DFT results

PET-OMat-S (machine-learned potential) gives D019 Ni<sub>3</sub>In (-1.6% strain applied along the [0001] axis) a V/N of 12.9 Å3/atom.

DFT-PBEsol gives Al<sub>3</sub>N<sub>2</sub>Sb (Immm) a ΔH<sub>f</sub> of -0.35 eV atom⁻¹.

DFT (LDA) gives WZnSi<sub>2</sub> (I-4m2) (in the WZnAl<sub>2</sub> lattice) an electronic DOS in a window of about ±0.2 eV centered on the Fermi energy of 0.617 states/eV per atom and a ⟨v<sub>F</sub>⟩ of 4.182 10⁵ m/s.

DFT-r2SCAN gives Ga4Al2As3Sb3 (P3m1) (-3% biaxial strain in the (0001) plane) a unit-cell parameter a of 4.058 Å, a lattice parameter c of 20.81 Å, a ρ<sub>calc</sub> of 5.162 g/cm3, a mean distance to the closest neighbouring atom of 2.493 Å, a d<sub>min</sub>(Ga–first shell) of 2.442 Å and a longest Ga–neighbour distance in the first coordination sphere of 2.646 Å.

PET-MAD-S 1.6+D3(BJ) (machine-learned potential) predicts that orpiment (As<sub>2</sub>S<sub>3</sub>) (P2<sub>1</sub>/c) has a V/N of 23.7 Å3/atom. Experimentally, it has a volume of 23.38 Å³/atom (diffraction).

MEAM (force field) predicts that Rh (+2.4% strain applied along the [111] axis) has an energy relative to the unstrained structure of 11.13 meV/atom and a uniaxial stress (tension positive) of 10.70 GPa.

DFT-PBEsol gives Co<sub>4</sub>PtPd<sub>2</sub>Ni<sub>3</sub> (P4mm) a unit-cell parameter a of 2.582 Å, a lattice parameter c of 17.80 Å, a ρ<sub>calc</sub> of 11.47 g/cm3, a mean distance to the closest neighbouring atom of 2.486 Å, a d<sub>min</sub>(Pt–first shell) of 2.582 Å and a longest Pt–neighbour distance in the first coordination sphere of 2.815 Å.

DFT-r2SCAN gives In<sub>8</sub>Sb<sub>2</sub>AsP<sub>3</sub> (Pm) a ⟨d⟩ from the Sb site to its 6 NNs of 3.042 Å.

r2SCAN+D3(BJ) predicts that C<sub>4</sub>H<sub>3</sub>BrN<sub>2</sub> (P2<sub>1</sub>/c) (external pressure of 2 GPa) has an orientationally averaged effective hole mass (harmonic average) of 1.514 m₀.

r2SCAN+D3(BJ) predicts that C<sub>10</sub>H<sub>12</sub>N<sub>2</sub> (Cc) (external pressure of 1.5 GPa) has a unit-cell parameter a of 4.720 Å, a lattice parameter b of 16.56 Å, a lattice parameter c of 9.802 Å, a ρ<sub>calc</sub> of 1.399 g/cm3, a mean distance to the closest neighbouring atom of 1.126 Å and a d<sub>min</sub>(H–first shell) of 1.039 Å. When C10H12N2 (Cc) is measured, a = 5.113, b = 16.402, c = 10.171 Å (single crystal, 100 K, single-crystal X-ray diffraction, on the paper's own axes).

DFT-r2SCAN gives Ca4NiSe6 (R-3c) (remark: doubtful: the gap is so narrow that the bands may be inverted) an average electron effective mass of 0.23 m₀.

PET-OMat-S (machine-learned potential) gives ZrSnPt2S8 (C2/m) a V/N of 22.3 Å3/atom.